Calculated properties

With r2SCAN, we obtain for monoclinic Cs3KAu2AsP [Pm] a volume of 34.6 Å³ per atom.
Calculations on hexagonal BaZnBO3F [P-6] (biaxial ε∥ = +2%, (11-20) plane) with PBEsol yield a volume of 13.7 Å³ per atom. When unstrained BaZnBO3F (P-6) is measured, the volume is 13.59 Å³/atom (diffraction).
With PBEsol, we obtain for cubic gallium orthoniobate [F-43m] (+0.75% uniaxial deformation along [110]) a volume of 25.0 Å³ per atom. Experimentally, unstrained GaNbO4 (C2) has a volume of 12.59 Å³/atom (diffraction).
With PBEsol, we obtain for Hg3Se2Te [C222] a volume of 30.6 Å³ per atom.
With r2SCAN+rVV10, we obtain for monoclinic scandium sesquioxide a volume of 11.0 Å³ per atom. Experimentally, Sc2O3 (Ia-3) has a volume of 11.80 Å³/atom (diffraction).
Calculations on monoclinic Mg2Y2Cu2As3P [Cm] with HSE06 yield a volume of 20.3 Å³ per atom.
With OFR2, we obtain for tetragonal BaAu2BP [I4mm] a volume of 22.2 Å³ per atom.
Calculations on hexagonal Ca2Cu2NAs [P-6m2] with r2SCAN yield a volume of 16.8 Å³ per atom.
Calculations on triclinic Sr2Al2Si2P3N3 [P1] with r2SCAN yield a volume of 16.9 Å³ per atom.
Calculations on rhombohedral W4Ru3 [R3m] with MACE-MPA-0 (machine-learned potential) yield a volume of 15.1 Å³ per atom.
With r2SCAN, we obtain for tetragonal BeAu2SnS4 [I-4] a volume of 20.8 Å³ per atom.
With r2SCAN, we obtain for monoclinic nickel tantalate [C2/m] a volume of 12.0 Å³ per atom. In experiments on NiTa2O6 (P42/mnm), the volume is 11.33 Å³/atom (diffraction).
With HSE06, we obtain for orthorhombic Ti5Pb [Cmmm] a volume of 18.1 Å³ per atom.
With LDA, we obtain for rhombohedral IrPd [R-3m] a volume of 14.0 Å³ per atom.
With r2SCAN+SOC, we obtain for tetragonal In4PAs2Sb [I-42m] a volume of 29.3 Å³ per atom.
With r2SCAN+rVV10, we obtain for Mg2C3 [C2/m] (-1.5% biaxial strain in the (100) plane) a volume of 10.6 Å³ per atom.